DFT results

crystal	space group	system	lab value	theory	remark	result
orthorhombic PtSi	Pnma	+2.25% shear strain between [010] and [100]	-	DFT (r2SCAN)	without LO-TO splitting	highest-frequency Γ mode without LO–TO splitting 411 cm^-1
half-Heusler TiPtGe	F-43m, No. 216	-	-	DFT (LDA)	-	computed band gap 0.89 eV
hexagonal Mg2In	P-62m, No. 189	-	band gap 0 eV (a metal, no gap)	HSE12	-	computed band gap 0.00 eV
triclinic ScO2	P-1, No. 2	-	-	hybrid DFT (HSE06)	doubtful: the cell isn't fully relaxed	V/N 11.0 Å³/atom
orthorhombic RbKAu2SeS	Amm2, No. 38	-	-	PET-MAD-S 1.6 (machine-learned potential)	without LO-TO splitting	highest-frequency Γ mode without LO–TO splitting 323 cm^-1
orthorhombic Tl2H2I3Br	Fmm2, No. 42	-1% biaxial strain in the (001) plane	-	DFT (LDA)	-	elastic strain energy 0.800 meV atom⁻¹; average of the two in-plane principal stresses (tension taken as positive) -0.394 GPa
Hf2InC MAX phase	P63/mmc, No. 194	at 12 GPa	-	DFT (LDA)	-	DOS within ~0.2 eV of EF 0.241 states/eV per atom
trigonal Ga2AlN3	P3m1, No. 156	+3% uniaxial strain along [0001]	Ga2AlN3 (alloy, P63mc): band gap 4.09 eV (film, photoluminescence peak)	DFT (r2SCAN)	-	computed band gap 2.51 eV
trigonal BaZrP2O8	P-3m1, No. 164	-	-	r²SCAN+D3(BJ)	without LO-TO splitting	highest-frequency Γ mode without LO–TO splitting 1211 cm^-1
GaWCN	P3m1	-	-	PET-OMat-S (machine-learned potential)	-	lowest zone-center optical phonon frequency (negative if imaginary) 82.98 cm^-1
Be2Zn3S5	R3m	-	-	PET-MAD-S 1.6 (machine-learned potential)	-	lowest zone-center optical phonon frequency (negative if imaginary) 57.46 cm^-1; κl,avg (300 K) 22.79 W m-1 K-1; phonon thermal conductivity κph in the plane normal to c at room temperature 26.05 W m-1 K-1; κph ∥ c at room temperature 16.28 W m-1 K-1; orientation-averaged phonon thermal conductivity at room temperature for isotopically pure material 24.19 W m-1 K-1
Zr3TeSe5	P31m	on the lattice of Ti3TeSe5	-	rVV10	-	lowest zone-center optical phonon frequency (negative if imaginary) 82.13 cm^-1